Computed values

Within SevenNet-0 (machine-learned potential), the Sc4FeAl3 (110) surface [P4/mmm] (6.8 Å film) is found to have a surface energy σ of 1.30 J m-2. Phosphorus substituting for carbon (PC) (next to 5 Al) in Al4Zr2C5 [R-3m] (5% P) was studied in HSE06, where its average DOS within approximately ±0.4 eV of the Fermi level equals 0.072 states/eV per atom. Within r²SCAN, In7N3P3As [Cm] is found to have a lattice parameter a of 12.99 angstrom, a unit-cell parameter b of 3.913 angstrom and a c-axis length of 11.70 angstrom. Within HSE06, the CuAlSTe (010) surface [Cc] (11.9 Å film) is found to have an ionization potential of 5.88 eV. Within HSE06, a neutral strontium self-interstitial (Sr_i) in SrPd3Au2 [P6/mmm] (36-atom cell) is found to have an average DOS within approximately ±0.4 eV of the Fermi level of 0.277 states/eV per atom. Within LDA, a freestanding sheet of Bi5SbSe3Te6 [Cm] (1 layer) (remark: doubtful) is found to have an electron affinity χ of 4.74 eV. When undoped MgSiAs2 (I-42d) is measured, the band gap is 1.83 eV. Niobium substituting for magnesium (NbMg) in chalcopyrite magnesium silicon arsenide (1 in 16) was studied in HSE06 (remark: doubtful), where its calculated max. energy gap near EF equals 0.590 eV and its calculated ε(lowest unoccupied) − ε(highest occupied) equals 0.590 eV. Lead substituting for tin (PbSn) in Hf2SnS3Se3 [P3m1] (1 in 4) was studied in HSE06+D3(BJ) (remark: doubtful: the k-mesh, or the interpolation on it, may be too coarse), where its calculated ε(lowest unoccupied) − ε(highest occupied) equals 0.060 eV. A neutral Al vacancy in Zr3IrRhNiAl3 [P3] (27-atom cell, from the pure elements) was studied in PBEsol, where its E_form equals 2.94 eV. V5Al3 [I4/mmm] was studied in HSE06 (remark: doubtful: it includes the strain energy of another functional's geometry), where its E_form equals -0.26 eV per atom. Within LDA, a neutral silicon-site vacancy (VSi) (site 1 of 2) in a sheet of silicon diarsenide (48-atom cell, As-rich) (remark: doubtful: it includes the strain energy of another functional's geometry) is found to have an E_form of 2.52 eV. Within r²SCAN, TiNb4 [I4/m] is found to have an average DOS within approximately ±0.4 eV of the Fermi level of 1.412 states/eV per atom. A neutral aluminum-site vacancy (VAl) (next to 11 Al and 1 Pt) in PtAl8 [I4/mmm] (27-atom cell, Al-rich) was studied in r²SCAN (remark: doubtful), where its E_form equals 0.81 eV. Rb2I2Cl11F [Cm] (far pair) was studied in PBE0 (remark: doubtful: the cells may differ in a second way, such as a distortion that only some of them made, so their differences needn't come from the stated change), where its calculated max. energy gap near EF equals 3.565 eV and its calculated ε(lowest unoccupied) − ε(highest occupied) equals 3.565 eV. Within MACE-MPA-0 (machine-learned potential), a neutral sulfur antisite on the selenium site (SSe) (site 5 of 5) in Nb2W2S3Se5 [Pm] (24-atom cell, from the pure elements) (remark: doubtful: it includes the strain energy of another functional's geometry) is found to have an E_form of -0.34 eV. Rhodium substituting for yttrium (RhY) in M'-yttrium tantalate (1 in 4) was studied in HSE06, where its lattice parameter a equals 4.968 angstrom, its unit-cell parameter b equals 5.687 angstrom, its c-axis length equals 5.221 angstrom, its average distance from the dopant site to its 8 nearest neighbors equals 2.358 angstrom and its atomic volume change ΔΩ/Ω0 equals 0.127 %. A neutral Ta vacancy in TaNb2WC3 [R3m] (28-atom cell) was studied in PBEsol+DMFT, where its maximum long-time d-shell magnetic moment in the paramagnetic phase equals 0.106 μB and its max. instantaneous d moment equals 1.696 μB. cubic zirconium trialuminide was studied in r²SCAN, where its average DOS within approximately ±0.2 eV of the Fermi level equals 0.436 states/eV per atom and its average Fermi velocity equals 7.483 10⁵ m/s. Within DD-RSH-CAM, antimony substituting for titanium (SbTi) in tetragonal perovskite lead titanate (1 in 8) (remark: doubtful) is found to have a calculated max. energy gap near EF of 2.165 eV, a net spin magnetisation per cell of 1 μB and a maximum atom-resolved spin moment of 0.638 μB. Within HSE06, the Cd3ZnTe4 (010) surface [Pmc21] (15.6 Å film) is found to have an ionization potential of 5.70 eV. Ag2TeI4 [I4/m] was studied in HSE06, where its lattice parameter a equals 8.286 angstrom and its c-axis length equals 7.877 angstrom. Within r²SCAN, a neutral P vacancy (next to 4 Al) in GaAl2P3 [P63mc] (36-atom cell, from the pure elements) is found to have an E_form of 4.72 eV. Within r²SCAN, a film, in (100) orientation, of PdAg3 (about 12 Å thick ({0001} on the underlying hexagonal axes), with Au for the outermost Ag) is found to have an average DOS within approximately ±0.2 eV of the Fermi level of 0.259 states/eV per atom. the RbNdS2 (11-20) surface [R-3m] (4.1 Å film) was studied in PBEsol, where its electron affinity χ equals 3.62 eV. Within PBEsol, BaCa4Te5 [C2/m] (remark: doubtful) is found to have a me* of 0.35 m_0. A neutral Ni vacancy (site 2 of 3) in Ir3Ni5 [Cmmm] (32-atom cell, Ni-rich) was studied in PBEsol, where its E_form equals 1.82 eV. A neutral calcium self-interstitial (Ca_i) in CaY2Se4 [P2/m] (28-atom cell) was studied in r²SCAN (remark: doubtful), where its net spin magnetisation per cell equals 0.330 μB and its maximum atom-resolved spin moment equals 0.025 μB. the W3RuIr2 (101) surface [P4/mmm] (5.4 Å film) was studied in TM (remark: doubtful: it includes the strain energy of another functional's geometry), where its surface energy σ equals 3.60 J m-2. Within r²SCAN, Ba2Mg4AgAuSi2 [Amm2] is found to have an E_form of -0.43 eV per atom. Within HSE06, the La2AgSi (010) surface [P21/m] (6.6 Å film) is found to have an E_vac − EF of 2.77 eV. MgAc2O4 [I4/mmm] was studied in r2SCAN+D4, where its mean atomic volume equals 14.6 A^3/atom. Within r²SCAN, a neutral tellurium-site vacancy (VTe) (next to 2 Cd and 2 Mg) in Mg3Cd3Se4Te2 [P1] (24-atom cell, from the pure elements) is found to have an E_form of 2.68 eV.